Simulation summary

## Cs2PbF6 (space group Fm-3m)
PBE+D3(BJ) results
mean atomic volume: 23 Å^3/atom

## NiAs-type titanium monoarsenide (space group No. 194), (0001) in-plane biaxial strain of -0.8%
PBEsol results
mean atomic volume: 17 Å^3/atom

## MoSeTe (space group No. 187), +2.25% [1-100] uniaxial strain
optB88-vdW results
mean atomic volume: 25 Å^3/atom

## ordered Ge0.5Si0.5O2 (space group No. 150), (0001) in-plane biaxial strain of -0.8%
r2SCAN results
mean atomic volume: 16 Å^3/atom

## Ga7YP8 (space group P3m1)
PBEsol results
mean atomic volume: 21 Å^3/atom

## α-trilithium nitride, (0001) in-plane biaxial strain of +2%
MACE-MPA-0 (machine-learned potential) results
mean atomic volume: 11 Å^3/atom
measured: unstrained Li3N (P6/mmm): volume = 11.36 Å³/atom (diffraction)

## cubic perovskite SrNbO3
PBE results
mean atomic volume: 14 Å^3/atom
measured: SrNbO3 (Pnma): volume = 13.07 Å³/atom (diffraction)

## Pt4Au3 (space group No. 160)
EAM (force field) results
mean atomic volume: 17 Å^3/atom